compound  space group  method  remark  volume [Å^3/atom]  lab value
half-Heusler TaFeSb  -  MACE-MPA-0 (machine-learned potential)  -  17  -
K4Pb2P2BrCl  Immm  r2SCAN meta-GGA  doubtful: the k-mesh, or the interpolation on it, may be too coarse  34  -
face-centered cubic palladium  -  DFT (PBE)  -  15  volume = 14.75 Å³/atom (diffraction)
VW2Si3Ge3  #8  DFT (PBE)  -  14  -
Rh3Si2  #164  DFT (PBEsol)  -  14  -
chalcopyrite copper gallium diselenide  -  PET-OMAD-S (machine-learned potential)  -  21  volume = 21.76 Å³/atom (293 K, diffraction)
Ti3NbLi4  #229  DFT (PBEsol)  -  15  -
CdZnSe2  #160  DFT (PBEsol)  -  25  -
CdTeMoO6  P-421m  PBE+D3(BJ)  -  14  volume = 14.05 Å³/atom (diffraction)
cubic perovskite cesium lead chloride  -  PBE+D3(BJ)  -  36  volume = 35.22 Å³/atom (diffraction)
trigonal potassium hexafluorogermanate  -  PET-MAD-S 1.6 (machine-learned potential)  -  14  volume = 14.13 Å³/atom (diffraction)
SrZn2Sb2  #164  DFT (PBEsol)  -  26  volume = 27.06 Å³/atom (diffraction)
MgRhNi2C  P4/mmm  PET-OMat-S (machine-learned potential)  -  12  -
ScGe2SbSe5  #156  rev-vdW-DF2  -  24  -
SiGe  #6  PET-MAD-S 1.6 (machine-learned potential)  -  21  -
Ge4TeSe3  #160  DFT-LDA  -  23  -